{"compound": "NbBiLi2O6", "space_group": "R3", "system": "uniaxial [0001] strain of +1.5%, laterally clamped", "method": "HSE06@PBE", "calculated E_g^dir [eV]": 3.171}
{"compound": "GeSi2N4", "space_group": "P21/m", "system": "-0.8% biaxial strain in the (001) plane", "method": "HSE06@PBE", "calculated E_g^dir [eV]": 5.205}
{"compound": "MoSe2", "system": "2D sheet, in-plane ε_xx = ε_yy = +2.25%", "method": "DFT (PBEsol)", "calculated E_g^dir [eV]": 1.358}
{"compound": "Zr2HfPb3S9", "space_group": "P3m1", "method": "DFT (PBEsol)", "calculated E_g^dir [eV]": 0.795}
{"compound": "1T-HfS2", "space_group": "P-3m1", "system": "-1% uniaxial strain along [11-20]", "method": "GW (G₀W₀@PBE)", "calculated E_g^dir [eV]": 2.750}
{"compound": "BaAl2HfO6", "space_group": "P4/mmm", "system": "at 5 GPa", "method": "revTPSS", "calculated E_g^dir [eV]": 2.572}
{"compound": "BiSc3Se3Te3", "system": "sheet", "method": "DFT (PBEsol)", "calculated E_g^dir [eV]": 1.088}
{"compound": "HgCdCs2F6", "space_group": "Fm-3m", "method": "r2SCAN meta-GGA", "calculated E_g^dir [eV]": 2.482}
{"compound": "Al2Ga2InAs5", "space_group": "Cm", "method": "r2SCAN meta-GGA", "calculated E_g^dir [eV]": 1.274}
{"compound": "AlGa3O6", "space_group": "Cm", "system": "uniaxial [100] strain of +2.4%", "method": "HSE06@PBE", "calculated E_g^dir [eV]": 4.426, "experiment": "Al0.5Ga1.5O3 (alloy, monoclinic beta, C2/m): band gap = 5.15 eV (film, XPS energy loss onset)"}
{"compound": "monoclinic HfO2", "space_group": "P21/c", "system": "ε_biax = -3% in the (100) plane", "method": "HSE06@PBE", "calculated E_g^dir [eV]": 5.848, "experiment": "unstrained HfO2 (monoclinic, P21/c): smallest direct gap = 5.61 eV (powder, 300 K, diffuse reflectance)"}
{"compound": "Ti3HfSe8", "space_group": "P-43m", "method": "DFT (PBE)", "remark": "doubtful: the gap is so narrow that the bands may be crossed or inverted", "calculated E_g^dir [eV]": 0.091}